{"compound": "platinum dibismuthide (PtBi2)", "space_group": "I4/mmm", "method": "PET-MAD-S 1.6 (machine-learned potential)", "stiffness matrix element C44 [GPa]": 2.40, "polycrystalline Poisson's ratio ν (Hill average)": 0.442, "longitudinal acoustic velocity (polycrystalline average) [km/s]": 1.942, "vt (polycrystal) [km/s]": 0.626, "elastic Debye temperature θD [K]": 71.98, "lab value": "PtBi2 (cubic beta phase, Pa-3): Debye temperature 199 K (single crystal, calorimetric, relaxation calorimetry)"}
{"compound": "Li2AgP", "space_group": "P6_3/mmc", "method": "PW91", "enthalpy of formation [eV per atom]": -0.52}
{"compound": "Sc4Ga3AlN8", "space_group": "Cm", "method": "WC", "enthalpy of formation [eV per atom]": -1.46}
{"compound": "Li4Cl3Br", "space_group": "C2/m", "system": "+3% biaxial strain in the (001) plane ({311} of the parent cubic lattice)", "method": "HSE", "calculated widest DOS gap near the Fermi level EF [eV]": 6.766, "calculated energy of the lowest unoccupied state relative to the highest occupied state [eV]": 6.766}
{"compound": "fluorite-type cobalt disilicide(111) slab", "system": "9.2 Å thick layer", "method": "r²SCAN", "surface energy σ [J/m²]": 1.74}
{"compound": "PtAu(11-20) slab", "space_group": "P-6m2", "system": "7.0 Å thick layer", "method": "GGA-PBE", "calculated band gap [eV]": 0.00, "lab value": "bulk Au0.5Pt0.5 (alloy): band gap 0 eV (metallic, no gap)"}
{"compound": "PtPdSi2", "space_group": "Pmn21", "method": "GGA-PBE", "N(E) within ~0.4 eV of EF [states/eV per atom]": 0.273}
{"compound": "Fe", "system": "(111) film, about 8 Å thick, with Mn for the outermost Fe", "method": "GGA-PBEsol", "remark": "doubtful", "WF [eV]": 5.31}